Simulation summary

- half-Heusler AgMgSb: DFT (PBEsol) bulk elastic modulus 67 GPa
- CdTi (P4/nmm): vdW-DF-C09 (remark: doubtful) mean magnitude of the group velocity on the Fermi surface 3.730 10⁵ m/s
- pyrite-type PtSb2: DFT (r2SCAN) mean atomic volume 22.9 Å^3/atom [expt.: volume = 22.28 Å³/atom (diffraction)]
- BC2Sc2 (I4/mmm): DFT (r2SCAN) product of resistivity and electron mean free path along the c direction 10.57 10⁻¹⁶ Ω m²
- Mg3PbS4 (Pm-3m): DFT (PBEsol) polycrystalline longitudinal sound velocity 5.484 km/s, transverse sound velocity vt of the polycrystalline aggregate 3.186 km/s, ΘD (elastic) 387.7 K
- MoCoCu2 (P4mm): DFT (PBEsol) electronic DOS in a window of about ±0.2 eV centered on the Fermi energy 0.737 states/eV per atom, mean magnitude of the group velocity on the Fermi surface 3.168 10⁵ m/s, shear modulus (VRH average) 85.88 GPa, isotropic Young's modulus in the Voigt–Reuss–Hill (VRH) scheme 226.4 GPa, c11 324.8 GPa, c12 135.5 GPa
- Al3AsN2 (P3m1): r²SCAN+rVV10 electronic DOS in a window of about ±0.2 eV centered on the Fermi energy 0.191 states/eV per atom, free-carrier plasma energy averaged over all directions 4.364 eV, Drude plasma frequency for light polarized in the basal plane 4.692 eV, c-axis Drude plasma frequency 3.620 eV, (ρλ)_avg over directions 18.97 10⁻¹⁶ Ω m², in-plane ρ0 × λ (⊥ c) 17.03 10⁻¹⁶ Ω m²
- F2Hg (Fm-3m), at 3 GPa: TPSS conduction-band effective mass 0.30 m_0
- ZrNb3C4 (Pm-3m): DFT (PBEsol) electronic DOS in a window of about ±0.4 eV centered on the Fermi energy 0.334 states/eV per atom, highest zone-center phonon frequency of the computed cell 657.4 cm-1
- Hf2Pd (I4/mmm): DFT (r2SCAN) in-plane ρ0 × λ (⊥ c) 11.98 10⁻¹⁶ Ω m², product of resistivity and electron mean free path along the c direction 12.39 10⁻¹⁶ Ω m²
- Hg4S3Se (P-43m): DFT (PBEsol) shear modulus (VRH average) 14.94 GPa, isotropic Young's modulus in the Voigt–Reuss–Hill (VRH) scheme 41.25 GPa, highest zone-center phonon frequency of the computed cell 260.7 cm-1, alloy formation enthalpy from the F-43m parent compounds HgS and HgSe 3.920 meV/atom, Hill-averaged Poisson ratio 0.381, polycrystalline longitudinal sound velocity 3.175 km/s
- Ti2CN (R3m): DFT (r2SCAN) mean atomic volume 12.5 Å^3/atom
- anatase TiO2 (I41/amd), at 4.5 GPa: GFN1-xTB (tight binding) computed direct gap Eg,dir 1.745 eV [expt.: TiO2 (anatase, I41/amd) at ambient pressure: smallest direct gap = 3.5 eV]
- bcc Li: DFT (PBEsol) lattice parameter a 3.428 Å, mass per unit volume 0.572 g/cm3, mean nearest-neighbor separation 2.969 Å [expt.: a = 3.5 Å (bcc, 298 K), density = 0.53 g/cm³ (bcc, 298 K)]
- diamond (C), -1.6% biaxial strain in the (001) plane: GFN1-xTB (tight binding) mean atomic volume 5.4 Å^3/atom [expt.: unstrained C (Fd-3m): volume = 5.67 Å³/atom (323 K, diffraction)]
- CaF2-type AuGa2, on the lattice of AuAl2: DFT (PBE) electronic DOS in a window of about ±0.2 eV centered on the Fermi energy 0.285 states/eV per atom, mean magnitude of the group velocity on the Fermi surface 11.41 10⁵ m/s
- calcite CCaO3, at 5 GPa: DFT (PBEsol) (remark: without LO-TO splitting) highest phonon wavenumber at q = 0 (without LO–TO splitting) 1461 cm-1 [expt.: CCaO3 (calcite, R-3c): highest zone-centre phonon = 1440 cm⁻¹ (powder, film, micro-Raman)]
- Co6NbTa (P-6m2): DFT (PBE) enthalpy of formation -0.20 eV per atom
- AlAs, -2% uniaxial strain along [111]: DFT (LDA) mean atomic volume 22.1 Å^3/atom [expt.: unstrained AlAs (F-43m): volume = 22.67 Å³/atom (diffraction)]
- 2H-CSi (P6_3mc), +1% biaxial strain in the (0001) plane: DFT (PBEsol) shear modulus (VRH average) 181.2 GPa, isotropic Young's modulus in the Voigt–Reuss–Hill (VRH) scheme 421.2 GPa, c11 476.7 GPa, c12 93.59 GPa, c13 50.45 GPa [expt.: unstrained CSi (phase not stated): Young's modulus = 410 GPa (ceramic, 293 K); unstrained CSi (α, P63mc): shear modulus = 179 GPa]
- AlCu2Ti (P4mm): MACE-MPA-0 (machine-learned potential) shear modulus (VRH average) 51.41 GPa, isotropic Young's modulus in the Voigt–Reuss–Hill (VRH) scheme 135.9 GPa, c11 157.3 GPa, c12 106.0 GPa, c13 115.0 GPa, c33 156.5 GPa
- Si4TiV (F222), on the lattice of HfTiSi4: DFT (r2SCAN) electronic DOS in a window of about ±0.2 eV centered on the Fermi energy 0.352 states/eV per atom, free-carrier plasma energy averaged over all directions 3.625 eV, (ρλ)_avg over directions 20.70 10⁻¹⁶ Ω m²
- fluorite CaF2: GLLB-SC mh* (harmonic average over directions) 2.502 m_0
- wurtzite HgS, on the lattice of CdS: HSEsol computed energy gap 0.46 eV [expt.: unstrained HgS (trigonal): band gap = 2.0 eV (approximate value)]
- Al2NP (R3m): r²SCAN+rVV10 enthalpy of formation -0.85 eV per atom
- C2HfSi (P3m1): optB88-vdW lowest Γ-point phonon frequency excluding acoustic modes (imaginary reported as negative) 172.4 cm-1
- ZnSiN2 (P3m1), +1% biaxial strain in the (0001) plane: HSE06@PBE computed direct gap Eg,dir 2.156 eV
- LaPS4 (I-4): DFT (PBEsol) conduction-band effective mass 0.45 m_0
- L12 TiZn3 (Pm-3m): DFT (r2SCAN) (remark: without LO-TO splitting) highest phonon wavenumber at q = 0 (without LO–TO splitting) 267 cm-1
- cubic antiperovskite AuK3O, -0.5% biaxial strain in the (001) plane: PBE0@PBE computed direct gap Eg,dir 2.645 eV
- HfZrN2 (P-6m2): DFT (PBE) (remark: without LO-TO splitting) highest phonon wavenumber at q = 0 (without LO–TO splitting) 632 cm-1
- bcc Ta: DFT (PBEsol) mean atomic volume 17.7 Å^3/atom [expt.: volume = 18.01 Å³/atom (diffraction)]